DFT results

Ti2Mn3Al [No. 65] by r²SCAN (remark: doubtful) -> mean atomic volume 14.3 Å³/atom
Zr15Ru [Pm-3m] by GGA-PBEsol -> mean atomic volume 21.4 Å³/atom
L12 Fe3Pt [Pm-3m], +4.5% uniaxial strain along [110] by MACE-MPA-0 (machine-learned potential) -> mean atomic volume 13.1 Å³/atom; vs expt.: unstrained Fe3Pt (Pm-3m): volume = 14.49 Å³/atom (diffraction)
C4Cl6Ge2O4Ru [No. 14] by optB88-vdW -> mean atomic volume 21.4 Å³/atom; vs expt.: volume = 22.58 Å³/atom (diffraction)